DFT results

L12 TiZn3 [Pm-3m] by DFT (r2SCAN) => volume 14.6 Å³/atom [measured: volume = 15.20 Å³/atom (diffraction)]